First-principles data

When CaRh₂GaGe [I4mm] is calculated with r2SCAN, the mean atoms-in-molecules (AIM) charge on Ca is 1.44 e, the mean atoms-in-molecules (AIM) charge on Rh is -0.72 e, the mean atoms-in-molecules (AIM) charge on Ga is 0.12 e and the mean atoms-in-molecules (AIM) charge on Ge is -0.11 e.
We ran r2SCAN on Au14InGe [Amm2] and found that its mean atoms-in-molecules (AIM) charge on Au is -0.09 e, its mean atoms-in-molecules (AIM) charge on In is 0.87 e and its mean atoms-in-molecules (AIM) charge on Ge is 0.33 e.
We ran r2SCAN on RhPd₂Sb₄ [C2/m] and found that its N(EF) is 0.37 per eV per atom.
We ran r2SCAN shifted to the HSE06 gap on La₂Ag₂O₂TeSe [P4mm] and found that its refractive index in the long-wavelength limit is 2.65, its high-frequency relative permittivity is 7.01, its 589 nm refractive index is 2.93, its long-wavelength birefringence is 0.044, its optical birefringence at 589 nm is 0.023 and its direct optical absorption onset E_onset at 1 μm⁻¹ is 2.14 eV.
When Sr₄Zn₃Ga [Pmm2] is calculated with r2SCAN, the minimum zinc–gallium bond distance d_min is 2.52 Å, the shortest Zn–Zn distance is 2.53 Å, the minimum strontium–zinc bond distance d_min is 3.25 Å and the minimum strontium–gallium bond distance d_min is 3.27 Å.
In experiments on MgTiO3 (R-3), the volume is 10.25 Å³/atom (diffraction). When MgTiO3 [I4/mcm] is calculated with r2SCAN, the atomic volume is 10.4 Å^3/atom.
We ran r2SCAN on Ba2Au2Ga [C2/m] and found that its atomic volume is 31.0 Å^3/atom.
When ThTl₂Po₃ [C2/m] is calculated with r2SCAN+rVV10, the Th-site Vzz is -2.46 ×10²¹ V/m², the ηQ(Th) is 0.18, the magnitude of the Th quadrupole coupling constant is 185 MHz and the highest Th NQR frequency is 55.1 MHz.
When Ra₂PuN₃ [Cmcm] is calculated with r2SCAN shifted to the HSE06 gap, the computed absorption onset relative to the band gap is 0.27 eV, the direct optical absorption onset E_onset at 10 μm⁻¹ is 1.46 eV, the direct absorption coefficient at 589 nm is 10 per μm and the η_max of an ideal 0.5 μm thick solar cell (direct transitions only) is 23.8 %.
We ran r2SCAN+U+rVV10 on KCdVCl₆ [Cc] and found that its energy above the convex hull is 21 meV per atom and its mass per unit volume is 2.82 g cm⁻³.
When Si₃As₄ [P4̄3m] is calculated with r2SCAN, the bulk modulus B is 66 GPa.
We ran r2SCAN on Ni₅AgZn₆ [Cmmm] and found that its Ag-site Vzz is 6.05 ×10²¹ V/m² and its ηQ(Ag) is 0.03.
We ran r2SCAN+U on K₂LaPu₃O₁₂ [C2/m] and found that its energy above the convex hull is 103 meV per atom and its mass per unit volume is 6.31 g cm⁻³.
When SrYNpO₆ [P3̄1c] is calculated with HSE06, the computed minimum direct band gap is 3.24 eV, the computed band-gap energy (incl. SOC) is 2.88 eV and the computed lowest direct energy gap with spin–orbit effects is 2.89 eV.
We ran r2SCAN on SrIrPt [Imma] and found that its mean atoms-in-molecules (AIM) charge on Sr is 1.35 e, its mean atoms-in-molecules (AIM) charge on Ir is -0.63 e and its mean atoms-in-molecules (AIM) charge on Pt is -0.72 e.
We ran r2SCAN on Fr₂Gd₄Cu₄S₉ [C2/m] and found that its maximum integrated spin magnetization within an atomic sphere is 6.96 μB.
When CaPd₅Au₆ [Cmmm] is calculated with r2SCAN, the atomic volume is 16.9 Å^3/atom.
We ran r2SCAN on BaCu₂O₃ [Cmmm] and found that its bulk modulus B is 98 GPa.
We ran HSE06 on RhSbSe₃ [Pnma] and found that its computed band gap is 1.01 eV.
When Ca₂MgRh₄P₃ [P4̄m2] is calculated with r2SCAN, the reflectivity (450 nm) is 49 %, the reflectivity (550 nm) is 55 %, the reflectivity (633 nm) is 55 % and the reflectivity (650 nm) is 55 %.
When KEr(NH₂)₄ [C2/c] is calculated with r2SCAN (remark: 4f levels left out), the computed band gap is 3.28 eV.
We ran r2SCAN on Sc4Mg3Co [P4/mmm] and found that its imaginary part of the interband dielectric function at 3 eV is 9.6 and its imaginary part of the interband dielectric function at 5 eV is 7.1.
When Hf₂Cr₃Al [R3̄m] is calculated with r2SCAN, the magnetic moment is 0.00 μ_B/atom.
We ran r2SCAN on Mn₂FeRuN₄ [P1] and found that its mean atoms-in-molecules (AIM) charge on Mn is 1.39 e, its mean atoms-in-molecules (AIM) charge on Fe is 1.24 e, its mean atoms-in-molecules (AIM) charge on Ru is 1.12 e and its mean atoms-in-molecules (AIM) charge on N is -1.29 e.